First-principles data

When TiAgGe2 (P4/nmm) (on the lattice of HfAgGe2) is calculated with BEEF-vdW, the N(E) within ~0.2 eV of E_F is 0.573 states/eV per atom.
When Pt3Co (#129) is calculated with DFT-r2SCAN, the N(E) within ~0.2 eV of E_F is 1.209 states/eV per atom, the spin polarization P close to the Fermi level is -32.23 % and the highest spin moment of any atom is 2.056 μ_B. Measurements on Pt3Co (Pm-3m) find an ordered moment of 1.64 μB (for Co, polarized neutron diffraction).
We ran SCAN on Ga2CdAu2La (#164) and found that its N(E) within ~0.2 eV of E_F is 0.457 states/eV per atom.
When NiAg2 (#164) (in the Pt2Ni lattice) is calculated with DFT-PBEsol, the N(E) within ~0.2 eV of E_F is 0.632 states/eV per atom and the Fermi velocity averaged over the Fermi surface is 4.714 10⁵ m/s.
We ran rVV10 on MoTaSnS6 (Cm) and found that its N(E) within ~0.2 eV of E_F is 0.392 states/eV per atom.
When ZrHfPd2Si4 (Pm) is calculated with DFT-PBEsol, the N(E) within ~0.2 eV of E_F is 0.371 states/eV per atom.
When WV2S6 (C2/m) is calculated with HLE17, the N(E) within ~0.2 eV of E_F is 0.438 states/eV per atom.
We ran MGGAC on MoNi4Pd2Zn (P-4m2) and found that its N(E) within ~0.2 eV of E_F is 0.452 states/eV per atom.
When CoTa8 (#139) (-1% (001) biaxial strain) is calculated with r²SCAN+rVV10, the N(E) within ~0.2 eV of E_F is 0.799 states/eV per atom, the elastic strain energy is 3.115 meV per atom and the mean in-plane stress σ_∥ (positive = tensile) is -3.084 GPa.
When NbMoAs3 (#12) is calculated with DFT-PBEsol, the N(E) within ~0.2 eV of E_F is 0.483 states/eV per atom, the Voigt–Reuss–Hill shear modulus is 64.47 GPa, the isotropic Young's modulus in the Voigt–Reuss–Hill (VRH) scheme is 162.4 GPa, the Poisson's ratio (Voigt–Reuss–Hill average) is 0.259, the longitudinal sound speed in the polycrystalline material is 5.065 km/s and the v_t (polycrystal) is 2.887 km/s.
When Ni3Pt4W2 (#12) (under uniaxial strain of +2.4% in the [100] direction) is calculated with DFT-HSE06, the N(E) within ~0.2 eV of E_F is 0.349 states/eV per atom.
We ran r²SCAN+D3(BJ) on NbTiS (#129) and found that its N(E) within ~0.2 eV of E_F is 0.539 states/eV per atom.